HfZrSi₂O₈ (space group I4̄m2) was studied in r2SCAN, where its calculated width of the largest electronic gap close to E_F equals 5.227 eV and its calculated energy gap between occupied and unoccupied states equals 5.227 eV. Within HSEsol, the (100) surface of TiO2-II (space group Pbcn) (4.5 Å film) is found to have an ionization energy of 9.0 eV. When TiO2 (phase not stated) is measured, the ionisation energy is 7.3 eV. An ultrathin sheet of InGaSSe (space group P3m1) (4 layers) was studied in PBE+D3, where its reciprocal of the direction-averaged inverse hole effective mass equals 2.164 m_0. the barium strontium manganese oxide BaSrMn₂O₆ (space group P6̄m2) was studied in PBE (remark: not the ground state), where its m_e* equals 0.77 m_0. Within PBEsol, a thin (110)-oriented layer of SiO₂ (about 11 Å thick, with S for the outermost O) is found to have a calculated minimum direct band gap of 3.030 eV. Within BLYP+D3(BJ), LaSO(110) surface (space group Cmce) (8.0 Å film) is found to have an ionization energy of 3.3 eV. Within PBEsol, a neutral missing Ti atom (VTi) (site 1 of 2) in hafnium titanium nitride HfTi₃N₄ (space group R3̄m) (32-atom cell) is found to have a density of states within about 0.4 eV of the Fermi energy of 0.337 states/eV per atom. Within PBE0@PBE, zinc-blende GaN(110) surface (7.9 Å film) is found to have an electron affinity of 3.5 eV. When GaN (P63mc) is measured, the electron affinity is 4.06 eV (approximate). Within WC, NaLi₅Cl₄Br₂ (space group C2/m) (remark: doubtful: it includes the strain energy of another functional's geometry) is found to have an alloy formation enthalpy from the Immm parent compounds Li₃Cl₂Br and Na₃Cl₂Br of 10.64 meV per atom. A neutral missing Te atom (VTe) (next to 3 As) in Ge₂As₂Te₅ (space group P3̄m1) (36-atom cell) was studied in r²SCAN+rVV10 (remark: doubtful: the moment doesn't fit the electron count, so bands are partly filled on this k-mesh), where its total spin moment per cell equals 1.556 Bohr magnetons and its maximum local spin moment equals 0.196 Bohr magnetons. Within PET-OMat-S (machine-learned potential), a P substitutional on S (PS) (site 1 of 5) in zinc sulfide ZnS (space group Cm) (1 in 15) is found to have an energy of substitution of 2.1 eV. Pb2ZrTiO6 (space group I4mm) was studied in PBEsol, where its V/N equals 13 Å^3/atom. Within PBE, C substituting for N (site 2 of 2) in YSc2N3 (space group Immm) (6.67% C) (remark: doubtful: the moment doesn't fit the electron count, so bands are partly filled on this k-mesh) is found to have a total spin moment per cell of 0.703 Bohr magnetons and a maximum local spin moment of 0.185 Bohr magnetons. the vanadium boride VB₂ (space group Cmmm) was studied in MACE-MPA-0 (machine-learned potential), where its V/N equals 8 Å^3/atom. Measurements on VB2 (P6/mmm) find a volume of 7.82 Å³/atom (diffraction). Within r2SCAN, the (101̄1) surface plane of cobalt molybdenum silicide Co₆MoSi₆ (space group P6/mmm) (11.0 Å film) is found to have a calculated bandgap energy of 0.0 eV. Within PBE+D3(BJ), Sb substituting for S (site 1 of 3) in Hf2S3Se (space group P3m1) (1 in 12) is found to have a unit-cell parameter a of 3.635 Å, a length of lattice vector c of 11.84 Å, an average distance from the impurity site to the 3 nearest atoms of 2.923 Å and a per-atom volume change ΔV/V_0 of 1.043 %. A thin (0001)-oriented layer of tungsten silicide WSi₂ (about 9 Å thick, with Sn for the outermost Si) was studied in HSE06+D3(BJ)-ATM, where its calculated bandgap energy equals 0.0 eV. A neutral native N interstitial (Nᵢ) in indium nitride InN (space group F4̄3m) (32-atom cell) was studied in PW91 (remark: doubtful: the moment doesn't fit the electron count, so bands are partly filled on this k-mesh), where its total spin moment per cell equals 1.963 Bohr magnetons and its maximum local spin moment equals 0.760 Bohr magnetons. Within r²SCAN+rVV10, an ultrathin sheet of orthorhombic SnSe (space group Pnma) (2 layers) is found to have an ionization energy of 4.5 eV. As measured, SnSe (orthorhombic (GeS-type, Pnma)) has an ionisation energy of 4.92 eV ((100) face, XPS secondary cut-off). Within PBE+D3(BJ), an ultrathin sheet of 1T-SnS₂ (3 layers) is found to have an electron affinity of 5.2 eV. Measurements on SnS2 (P-3m1) find an electron affinity of 4.2 eV. Within PBE, Bi₂O₂S (space group I4/mmm) (remark: doubtful: it includes the strain energy of another functional's geometry) is found to have an E_f of -0.9 eV atom⁻¹. An ultrathin sheet of CuSbPCl (space group P3m1) (1 layer) was studied in PBE+D3(BJ), where its calculated minimum direct band gap equals 0.994 eV. Within PBEsol+D3, an ultrathin sheet of In₄Se₃S (space group Cm) (1 layer) is found to have a calculated minimum direct band gap of 1.662 eV. Within SevenNet-0 (machine-learned potential), TiSnSi₂O₈ (space group Pm) is found to have a Voigt–Reuss–Hill shear modulus of 121.7 GPa, an isotropic Young's modulus in the Voigt–Reuss–Hill (VRH) scheme of 312.0 GPa, a maximum phonon frequency at Γ (simulation cell) of 856.5 1/cm and an alloy formation enthalpy from the Pmn21 parent compounds SnSiO₄ and TiSiO₄ of 4.648 meV per atom. Within PBE+D3(BJ), a Mg substitutional on In (MgIn) in In₂Ge₂O₇ (space group Fd3̄m) (1 in 8) is found to have a total spin moment per cell of 0.999 Bohr magnetons and a maximum local spin moment of 0.084 Bohr magnetons. Within r2SCAN, the cerium lanthanum telluride CeLaTe₆ (space group Amm2) (remark: doubtful) is found to have a density of states within about 0.2 eV of the Fermi energy of 0.342 states/eV per atom and a spin polarisation of the electronic states near the Fermi level of 43.69 %. A neutral In-on-Cu antisite defect (InCu) in copper indium tin oxide CuInSnO₄ (space group Imma) (28-atom cell) was studied in PBEsol, where its average outward breathing displacement of the defect's nearest neighbours equals 0.090 Å and its displacement d_max of the most displaced host atom equals 0.288 Å. A neutral S-on-Te antisite defect (STe) in Ge₃SSeTe (space group P3m1) (24-atom cell, from the pure elements) was studied in PBEsol, where its E_form equals -0.3 eV. Within PBEsol, NaLiCO3 (space group C2/m) (remark: doubtful) is found to have a reciprocal of the direction-averaged inverse hole effective mass of 2.415 m_0. the Pt-Ni-Cu-Al compound PtNiCuAl₃ (space group R3m) was studied in PET-OMat-S (machine-learned potential), where its compression modulus equals 105 GPa. Within PBEsol, CdZn₂SSe₂(010) surface (space group Cm) (8.1 Å film) is found to have an electron affinity of 4.1 eV. Within HSE06@PBE, the (110) surface plane of yttrium aluminum nitride YAl₂N₃ (space group Cmc2₁) (10.0 Å film) is found to have an ionization energy of 4.6 eV.